{"formula": "Heusler FeCo₂Ge", "sg": "Fm-3m", "xc": "PBE", "cell volume per atom [Å^3/atom]": 11.8}
{"formula": "MnP-type CrP", "sg": "Pnma", "case": "-4.5% biaxial strain in the (100) plane", "xc": "RPBE", "cell volume per atom [Å^3/atom]": 11.8, "observed": "unstrained CrP (Pnma): volume 12.47 Å³/atom (diffraction)"}
{"formula": "CdCl₂", "sg": "R-3m", "xc": "rev-vdW-DF2", "lowest zone-center optical phonon frequency (negative if imaginary) [cm-1]": 126.9}
{"formula": "β-Si3N4", "sg": "P63/m", "case": "-2.4% biaxial strain in the (0001) plane", "xc": "GFN1-xTB (tight binding)", "calculated electronic band gap [eV]": 5.48, "observed": "unstrained Si3N4 (amorphous): band gap 5.0 eV (298 K)"}
{"formula": "cubic perovskite SrTiO₃", "case": "-1% uniaxial deformation along [110]", "xc": "PET-MAD-S 1.6 (machine-learned potential)", "remark": "without LO-TO splitting", "maximum zone-center phonon frequency (no LO-TO splitting) [cm-1]": 535, "observed": "unstrained SrTiO3 (cubic perovskite, Pm-3m): highest zone-centre phonon 546.1 cm⁻¹ (single crystal, 300 K, FTIR reflectivity)"}
{"formula": "Sn₃SSe₅", "sg": "P3m1", "case": "-1.5% uniaxial deformation along [0001]", "xc": "PBE", "calculated electronic band gap [eV]": 0.37, "observed": "unstrained Sn3SSe5 (alloy, P-3m1): optical gap 1.41 eV (300 K, piezoreflectance)"}
{"formula": "NbSiC₂", "sg": "R3m", "xc": "MACE-MPA-0 (machine-learned potential)", "E_f [eV atom⁻¹]": 0.05}
{"formula": "Co₃Ir₂Si₁₀", "sg": "R-3m", "xc": "PBEsol", "incompressibility [GPa]": 190}